crystal & symmetry & case & measured & method & remark & result \\
\hline
BaAl2ZrO6 & R-3 & - & - & r2SCAN meta-GGA & - & volume 14.4 Å³ per atom \\
cubic LaH$_2$ & - & - & band gap = 0 eV (metallic, no gap) & r²SCAN-L & - & computed band gap 0.00 eV \\
hexagonal CdS & P6$_3$mc & P63mc symmetry prior to optimization & CdS (sphalerite, F-43m): band gap = 2.42 eV (298 K) & HSE06 hybrid DFT & - & computed band gap 2.24 eV \\
monoclinic SrTaH$_7$ & P2$_1$/m & - & - & PET-OMat-S (machine-learned potential) & - & volume 9.9 Å³ per atom \\
tetragonal BaCdAsF & P4/nmm & - & - & evGW0@PBEsol & - & computed smallest direct gap 1.655 eV \\
trigonal TlCdSbBr$_6$ & P312 & - & - & DD-r²SCANH & - & computed band gap 3.80 eV \\
orthorhombic CdSr$_2$RhO$_5$ & Immm & -2.25% (001) biaxial strain & - & MS-B86bl & - & computed band gap 0.00 eV \\
tetragonal WAlCu & I4mm & - & - & r2SCAN meta-GGA & - & density 10.88 g/cm³; mean distance to the nearest neighbour 2.626 Å; lattice constant a 2.700 Å; lattice constant c 11.49 Å; mean distance from the Al site to its 14 nearest neighbours 2.846 Å \\
orthorhombic ZnGaF$_5$ & Immm & +3% strain along [100], no Poisson relaxation & - & DFT (PBEsol) & doubtful: two programs disagree under PBEsol & energy relative to the unstrained cell 7.575 meV/atom \\
rhombohedral MgLaPd$_2$ & R$\bar{3}$m & - & - & r²SCAN-L & - & formation energy -0.75 eV per atom \\
rhombohedral HfSeHBr & R3m & - & - & vdW-DF2 & - & bulk modulus 36 GPa \\
rhombohedral CuZrF$_6$ & R$\bar{3}$ & - & - & r2SCAN meta-GGA & - & spin polarisation near the Fermi level -100 %; largest spin moment on one atom 0.809 μB \\
monoclinic KFeSe$_2$ & C2/c & (001)-plane biaxial strain: +1.5%, cell clamped out of plane & - & r2SCAN meta-GGA & - & net magnetic moment 0.00 μB per atom \\
triclinic LuSeO$_3$F & P$\bar{1}$ & -1% (001) biaxial strain & - & PET-OMat-S (machine-learned potential) & - & volume 15.8 Å³ per atom \\
CsMgBiCl6 & P312 & at 3 GPa & - & HSE06+BSE & - & binding energy of the lowest direct exciton 0.838 eV; energy of the lowest bright exciton 4.034 eV; onset of strong absorption (10 per μm) 3.908 eV; reflectance at 589 nm 11.19 %; refractive index at 589 nm 2.006 \\
CaYCo & Cmcm & spins alternating (100) planes & - & DFT (PBEsol) & - & net magnetic moment 0.00 μB per atom \\
monoclinic Rb$_3$KCu$_2$Sb$_2$ & Pm & -3.6% strain along [100], no Poisson relaxation & - & r2SCAN meta-GGA & doubtful & hole mass (harmonic mean over directions) 1.940 m_e \\
monoclinic LuMnOTe$_2$ & C2/m & - & - & PET-OMat-S (machine-learned potential) & - & volume 21.8 Å³ per atom \\
rhombohedral Sc$_2$NiAl$_3$ & R$\bar{3}$m & - & - & MACE-MPA-0 (machine-learned potential) & without LO-TO splitting & highest zone-center phonon frequency 389 cm⁻¹ \\
PtNi2Ge4 & R-3m & - & - & DFT-LDA & doubtful: it includes the strain energy of another functional's geometry & formation energy -0.36 eV per atom \\
orthorhombic CsRbNiI$_5$ & Imm2 & - & - & DFT (PBEsol) & - & volume 41.4 Å³ per atom \\
monoclinic Co$_2$NiCu$_3$Sn$_2$ & Pm & -0.5% uniaxial strain parallel to [001] & - & SOGGA11 & - & computed band gap 0.00 eV \\
Tl4Se5Te & I4/m & at 1.5 GPa & - & rMS-RPBEl & - & density of states within about 0.2 eV of the Fermi level 0.508 states/eV per atom \\
NbNiPt & Pma2 & on the lattice of NbCuNi & - & SOGGA & - & computed band gap 0.00 eV \\